When Ca4SeTe3 (Cmmm) is calculated with mBJ, the calculated widest DOS gap near the Fermi level E_F is 2.138 eV and the calculated ε(lowest unoccupied) − ε(highest occupied) is 2.138 eV. When the neutral point defect V_Se (site 5 of 5) in MgZn6Se5Te2 (R3m) (42-atom cell) is calculated with B1WC, the calculated widest DOS gap near the Fermi level E_F is 1.184 eV and the calculated ε(lowest unoccupied) − ε(highest occupied) is 1.184 eV. We ran HSE06 on a neutral Te vacancy (site 5 of 7) in Zn8STe7 (R3m) (48-atom cell) (remark: doubtful: the cells may differ in a second way, such as a distortion that only some of them made, so their differences needn't come from the stated change) and found that its calculated widest DOS gap near the Fermi level E_F is 1.396 eV and its calculated ε(lowest unoccupied) − ε(highest occupied) is 1.396 eV. When the neutral point defect V_Ge (site 2 of 4) in Ge4SSe3 (Pc) (32-atom cell) is calculated with HSE06, the calculated widest DOS gap near the Fermi level E_F is 0.910 eV and the calculated ε(lowest unoccupied) − ε(highest occupied) is 0.568 eV. Measurements on GeS0.25Se0.75 (alloy, Pnma) find a band gap of 1.27 eV (nanostructure, diffuse reflectance). We ran PBEsol on the point defect Cu_Ge in double perovskite MgLa2GeO6 (1 in 4) and found that its calculated widest DOS gap near the Fermi level E_F is 3.240 eV and its calculated ε(lowest unoccupied) − ε(highest occupied) is 0.000 eV. When Mg4Hg6Zn4SbTe13 (P1) is calculated with HSE06, the calculated widest DOS gap near the Fermi level E_F is 0.987 eV and the calculated ε(lowest unoccupied) − ε(highest occupied) is 0.000 eV. We ran HSE06 on the point defect Bi_Ca in monocalcium aluminate (P21/m) (1 in 4) and found that its calculated widest DOS gap near the Fermi level E_F is 2.710 eV, its calculated ε(lowest unoccupied) − ε(highest occupied) is 1.867 eV and its total spin moment m_s of the cell is 1 μB. When the point defect N_O (site 1 of 3) in B-vanadium pentoxide (10% N) is calculated with r2SCAN (remark: doubtful: the cells may differ in a second way, such as a distortion that only some of them made, so their differences needn't come from the stated change), the calculated widest DOS gap near the Fermi level E_F is 0.533 eV and the calculated ε(lowest unoccupied) − ε(highest occupied) is 0.533 eV. In the lab, undoped V2O5 (Pmmn) shows a band gap of 2.2 eV (indirect). We ran HSE06 on chalcopyrite silver aluminum sulfide (I-42d) and found that its calculated widest DOS gap near the Fermi level E_F is 3.158 eV and its calculated ε(lowest unoccupied) − ε(highest occupied) is 3.158 eV. When it is measured, the band gap is 3.13 eV (chalcopyrite). We ran optB88-vdW on Cd2STe (Pmn21) and found that its calculated widest DOS gap near the Fermi level E_F is 0.309 eV and its calculated ε(lowest unoccupied) − ε(highest occupied) is 0.309 eV. When tetragonal PbTiO3 (P4mm) is calculated with HSE06 (remark: doubtful: it relaxed to a cell whose proportions differ from the given one's by over 8%), the calculated widest DOS gap near the Fermi level E_F is 3.211 eV and the calculated ε(lowest unoccupied) − ε(highest occupied) is 3.211 eV. When the point defect O_N in La4NS3Cl3 (P63mc) (1 in 4) is calculated with r2SCAN, the calculated widest DOS gap near the Fermi level E_F is 3.338 eV and the calculated ε(lowest unoccupied) − ε(highest occupied) is 0.000 eV.